Simulation summary

Ru substituting for Si in Cu2HgSiS4 (Pmn21) (1 in 4) was studied in HSE06, where its theoretical maximum gap around the Fermi energy equals 1.354 eV and its theoretical HOMO-LUMO energy gap ΔEHL equals 1.354 eV.

Within HSE06, a Te-for-Ca substitution (site 2 of 2) in Ca₃V₂O₈ (C2/m, No. 12) (substituted fraction x = 1/12) is found to have a theoretical maximum gap around the Fermi energy of 1.912 eV, a theoretical HOMO-LUMO energy gap ΔEHL of 1.912 eV and a total spin moment ms of the cell of 2 μB. Measurements on undoped Ca3V2O8 (R3c) find a band gap of 3.55 eV (powder, UV-vis diffuse reflectance).